Computed values

Compound	Symmetry	Case	Functional	Heat of formation [eV per atom]	expt.
cerium magnesium silicide (CeMg2Si2)	P4/mmm	-	r²SCAN	-0.48	-
BaReO3Cl3	P2_1	-	r2SCAN+rVV10	-2.04	-
strontium iron nitride (SrFe2N3)	Cc	-	r²SCAN	-0.30	-
RuSi4P4	Cc	-	r²SCAN	-0.31	-
lithium nickel nitride (Li5Ni3N3)	P-62m	-	r²SCAN	-0.41	-
niobium lead carbide (Nb2Pb2C)	P-3m1	-	r²SCAN	-0.25	-
titanium molybdenum antimonide (Ti5MoSb2)	P4_2/mcm	-	r²SCAN	-0.39	-
Y2H5Cl	R3m	-	r2SCAN+D4	-1.05	-
La-Au-Al compound LaAuAl	Pnma	-	r²SCAN	-0.80	-
nickel manganese fluoride (NiMn2F6)	R3	-	r2SCAN+U	-2.66	-
germanium diiodide (GeI2)	P4_12_12	-	r²SCAN	-0.25	GeI2 (P-3m1): formation enthalpy -77.83 kJ/mol (powder, 298 K, solution calorimetry)
BaLaCuO4	I4mm	no spin	r²SCAN	-2.41	-